geikielite (MgTiO3) [R-3]
functional: r²SCAN
remark: doubtful: it includes the strain energy of another functional's geometry
formation enthalpy: -3.3 eV/atom
measured: formation enthalpy -3.2581 eV/atom (298 K)

Sc3AlN4 [P2/c]
functional: PBEsol
formation enthalpy: -1.8 eV/atom

monoclinic RuNiGeSi [P2₁]
functional: SevenNet-l3i5 (machine-learned potential)
formation enthalpy: -0.5 eV/atom

orthorhombic PdAuIn₈ [C222]
functional: MACE-MPA-0 (machine-learned potential)
formation enthalpy: -0.2 eV/atom

hexagonal GaN
functional: PET-MAD-S 1.6+D3(BJ) (machine-learned potential)
formation enthalpy: -0.7 eV/atom
measured: formation enthalpy -160 kJ/mol (298 K, thermochemical tables)

orthorhombic Ta₃CN₂ [Amm2]
functional: PET-MAD-S 1.6 (machine-learned potential)
formation enthalpy: -1.0 eV/atom

tetragonal ordered AgBr₀.₂₅Cl₀.₂₅I₀.₅ [I4mm]
functional: MACE-MPA-0+D3(BJ) (machine-learned potential)
remark: doubtful: it relaxed to a cell whose proportions differ from the given one's by over 8%
formation enthalpy: -0.4 eV/atom

monoclinic InNbP₂Br₂ [Pm], 2D form, layer count 1
functional: LDA
remark: doubtful: it includes the strain energy of another functional's geometry
formation enthalpy: -0.4 eV/atom

rhombohedral Cu₆Zn [R3̄m]
functional: PET-MAD-S 1.6 (machine-learned potential)
formation enthalpy: 0.0 eV/atom

orthorhombic ordered Cd₀.₂₅Mg₀.₇₅O [Amm2]
functional: PBEsol
formation enthalpy: -2.2 eV/atom

orthorhombic ordered Mg₀.₂₅Cd₀.₅Zn₀.₂₅O [Pmmm]
functional: PBEsol
formation enthalpy: -1.4 eV/atom

Ga4AlP5 [Imm2]
functional: LDA
remark: doubtful: it includes the strain energy of another functional's geometry
formation enthalpy: -0.4 eV/atom

Li2GeO3 [Cmc21]
functional: RPBE
remark: doubtful: it includes the strain energy of another functional's geometry
formation enthalpy: -1.8 eV/atom

CsK3 [P4/mmm]
functional: PBE+D3(BJ)
remark: doubtful: it includes the strain energy of another functional's geometry
formation enthalpy: 0.0 eV/atom

cubic ordered TiCoSb₀.₇₅As₀.₂₅ [P4̄3m]
functional: PBEsol
formation enthalpy: -0.7 eV/atom

orthorhombic ordered YRe₂Si₀.₅Ge₀.₅C [Amm2]
functional: PW91
formation enthalpy: -0.4 eV/atom

monoclinic ordered Al₀.₂₅In₀.₂₅Ga₀.₅Sb₀.₇₅As₀.₂₅ [Pm]
functional: revPBE+D3(BJ)
formation enthalpy: 0.0 eV/atom

monoclinic B₂PN [Cm]
functional: PBE
remark: doubtful: it includes the strain energy of another functional's geometry
formation enthalpy: -0.3 eV/atom

monoclinic Si₂CO₆ [C2]
functional: PBEsol+D3(BJ)
remark: doubtful: it includes the strain energy of another functional's geometry
formation enthalpy: -2.2 eV/atom

V2NbWO8 [Imm2]
functional: PBEsol
formation enthalpy: -2.4 eV/atom

tetragonal CsAgO [I4/mmm]
functional: PBE+D3(BJ)
formation enthalpy: -0.9 eV/atom

Al4B4As5PSb2 [P1]
functional: PBEsol
formation enthalpy: 0.0 eV/atom

trigonal MgCdZnO₃ [P3m1]
functional: MACE-MPA-0 (machine-learned potential)
formation enthalpy: -1.8 eV/atom

monoclinic ordered Mg₀.₂₅Cd₀.₂₅Zn₀.₅O [Pm]
functional: PBEsol
formation enthalpy: -1.6 eV/atom